Calculated properties

With DFT (r2SCAN), we obtain for W$_5$TiSb$_2$ (No. 115) a phonon contribution to the basal-plane electrical resistivity at 300 K of 22.76 uOhm cm, a phonon contribution to the c-axis resistivity at 300 K of 28.39 uOhm cm, an electron-phonon coupling strength λ of 0.562 and a mean free path of electrons at 300 K of 4.803 nm. Calculations on Al$_3$GaYN$_5$ (No. 44) (+1.5% biaxial strain in the (100) plane, other dimensions held) with hybrid DFT (HSE06) yield a computed minimum vertical band gap of 3.216 eV. Calculations on AuPS$_2$ (No. 8) with rVV10 yield an E$_f$ of -0.18 eV atom⁻¹. With rVV10, we obtain for As4Se3Te3 (Cm) (-2% biaxial strain in the (100) plane) an elastic strain energy of 6.015 meV atom⁻¹ and an average in-plane stress (tensile positive) of -1.848 GPa. Calculations on BaGa4Al3 (P4/mmm) with hybrid DFT (HSE06) yield an E$_f$ of -0.24 eV atom⁻¹. Calculations on paratellurite (tellurium(IV) oxide) (-1.2% uniaxial strain along [100]) with r²SCAN+rVV10 yield a V/N of 14.6 A^3/atom. When unstrained TeO2 (P41212) is measured, the volume is 14.70 Å³/atom (diffraction). Calculations on YHSe$_2$ (No. 31) with vdW-DF3-opt1 yield an E$_f$ of -1.19 eV atom⁻¹. With HSE06+D3(BJ), we obtain for Sc2Si4O11 (P-1) (on the lattice of Al2Si4O11) a computed bandgap of 6.08 eV.